Compound	Symmetry	Case	Theory	Remark	Result	measured
Mo3Se4	R-3m, #166	-	PBE+D3(BJ)	-	lattice constant a 3.125 Å; lattice constant c 43.66 Å; density 8.146 g/cm³; mean distance to the nearest neighbour 2.534 Å; mean spacing of the layers 14.55 Å	Mo3Se4 (R-3): density 6.8 g/cm³ (X-ray density from lattice parameters)
Pb3SSe2	P-3m1, #164	(11-20) face, 8.7 Å film	PBE	-	theoretical smallest direct gap 1.302 eV	-
Co3O4	Fd-3m	neutral Co vacancy (4-fold site), 28-atom cell	PBE	doubtful	net spin moment of the cell 2.976 μB	-
SrCa5	C2/m	-	PET-OMat-S (machine-learned potential)	-	formation energy 0.01 eV per atom	-
CdSnTe2	P2/m, #10	neutral Cd-on-Te antisite defect (site 2 of 4), 24-atom cell	PBE	-	mean outward shift of the defect site's first shell of neighbours 0.016 Å; largest shift of a host atom 0.149 Å	-
orthorhombic platinum silicide	-	(010) face, 7.3 Å film	PBE	-	density of states within about 0.4 eV of the Fermi level 0.412 states/eV per atom	-
AlB2N2P	Imm2, #44	-	PBE	-	density of states within about 0.4 eV of the Fermi level 0.179 states/eV per atom	-
In3Ga3As5Sb	Cm	Si substituting for As (site 2 of 5), 1 in 15	PBE	-	lattice constant a 14.13 Å; lattice constant b 4.209 Å; lattice constant c 12.29 Å; mean distance from the doped site to its 4 nearest neighbours 2.497 Å; change in volume per atom -0.397 %	-
CdHgSTe	R3m, #160	-	PBEsol	-	formation energy -0.29 eV per atom	-
WPtS3Te	P3m1, #156	neutral Pt-on-W antisite defect, 24-atom cell	rev-vdW-DF2	-	density of states within about 0.4 eV of the Fermi level 0.628 states/eV per atom	-
Al2GaAs3	I-4m2	(100) surface, 10.0 Å film	TPSS	-	ionization potential 5.24 eV	-
alpha-HGaO2	Pnma	(010) surface, 7.4 Å film	PBEsol	-	theoretical smallest direct gap 2.582 eV	HGaO2 (Pnma): band gap 5.27 eV (film)
Co3Ni2Si10	P-1	Cu substituting for Ni, 1 in 4	MACE-MPA-0 (machine-learned potential)	-	substitution energy 1.99 eV	-
CdHgS2	P3m1, #156	(11-20) face, 6.2 Å film	vdW-DF-cx	doubtful: it includes the strain energy of another functional's geometry	surface energy 0.41 J/m²	-
TiNb5W2C4	Pm, #6	-	PBE	doubtful: it includes the strain energy of another functional's geometry	formation energy -0.50 eV per atom	-
HfZrS4	I-4m2	(100) surface, 5.1 Å film	SCAN	-	electron affinity 4.92 eV	-